Mn2CoIn (space group F-43m), -1.5% biaxial strain in the (111) plane by HSE06 (remark: not the ground state; doubtful) → frequency of the lowest Γ-point optical mode (negative values denote imaginary frequencies) 131.0 cm^-1
L12 Co₃Nb (space group Pm-3m, No. 221) by rVV10 → mean atomic volume 12.2 Å³/atom
Au₂SSnTe₂ (space group P3m1, No. 156) by rev-vdW-DF2 (remark: without LO-TO splitting) → highest Γ-point phonon frequency 168 cm^-1
zirconium molybdate (space group C2/m, No. 12) by r2SCAN+D3(BJ) → calculated band gap 3.38 eV
AgSe₂Tl (space group R-3m, No. 166) by r2SCAN → mean atomic volume 23.4 Å³/atom [experiment: AgSe2Tl (P-31m): volume 28.01 Å³/atom (diffraction)]
As₅Ga₄In₂P (space group Pmm2, No. 25), -3.6% strain along the [001] axis, no transverse cell relaxation by r2SCAN (remark: without LO-TO splitting) → highest Γ-point phonon frequency 376 cm^-1
AlCdCl₄ (space group P-1, No. 2) by SevenNet-l3i5+D3(BJ) (machine-learned potential) → mean atomic volume 28.3 Å³/atom
CuK₄O₂RbS (space group P4/mmm, No. 123) by LDA → frequency of the lowest Γ-point optical mode (negative values denote imaginary frequencies) 55.20 cm^-1
Ge₄SSeTe₂ (space group R3m, No. 160) by PBEsol (remark: without LO-TO splitting) → highest Γ-point phonon frequency 306 cm^-1
AuAlS2 (space group P3m1) by r2SCAN → hole effective mass (harmonic mean over directions) 0.571 mₑ
D022 TaPd3 (space group I4/mmm) by CHGNet 0.3.0 (machine-learned potential) → mean atomic volume 15.6 Å³/atom [experiment: volume 15.01 Å³/atom (diffraction)]
L12 PtNi3 (space group Pm-3m), +0.5% biaxial strain in the (001) plane by MEAM (force field) (remark: without LO-TO splitting) → highest Γ-point phonon frequency 276 cm^-1
Ag₂IrPd₅ (space group P2/m, No. 10) by HSE06 → D(E) averaged from about 0.2 eV below to about 0.2 eV above EF 0.701 states/eV per atom
Hf₃Sn (space group Pm-3n, No. 223) by PBEsol → D(E) averaged from about 0.2 eV below to about 0.2 eV above EF 1.212 states/eV per atom, GH 42.16 GPa, Young's modulus E in the Hill approximation 113.1 GPa, elastic constant C11 232.0 GPa, elastic constant C12 61.74 GPa, elastic constant C44 25.23 GPa
K₃ORb₃Se₂ (space group Fmm2, No. 42) by r2SCAN → ρ 3.228 g/cc, average nearest-neighbor distance 2.767 Å, length of lattice vector a 10.28 Å, b 10.52 Å, c 10.42 Å, mean bond length between the Se site and its 12 nearest neighbours 3.681 Å
Ba3Sr3P3ICl2 (space group Cm) by PET-OMat-S (machine-learned potential) → transverse wave speed cT in a polycrystalline solid 1.976 km s⁻¹, θD from elastic constants 199.5 K
Al₂GaInSb₄ (space group Cm, No. 8) by WC → CBM effective mass 0.04 mₑ
Co2Ir (space group P-6m2) by r2SCAN (remark: not the ground state; doubtful) → elastic constant C44 102.9 GPa, VRH Poisson's ratio 0.317, longitudinal wave speed cL in a polycrystal 5.415 km s⁻¹, transverse wave speed cT in a polycrystalline solid 2.801 km s⁻¹, θD from elastic constants 404.7 K
V2AlC MAX phase (space group P63/mmc), -3% uniaxial strain along [11-20] by SOGGA → mean atomic volume 11.4 Å³/atom
CaTi2Ir2 (space group I4/mmm), at 7.5 GPa by HSE06 → mean atomic volume 18.4 Å³/atom
HfPt₂Se₈Sn (space group P2/m, No. 10) by HSE06+D3(BJ) → formation energy -0.68 eV/atom
LaPbSbO6 (space group P312) by LMBJ (remark: doubtful) → hole effective mass (harmonic mean over directions) 3.008 mₑ
Ba₂CaS₄Sr (space group Cmmm, No. 65) by r2SCAN → formation energy -2.38 eV/atom
ZrO2 (space group P42/nmc), +1% biaxial strain in the (100) plane by r2SCAN → total energy per atom referenced to zero strain 1.762 meV/atom, mean in-plane stress (negative in compression) 2.735 GPa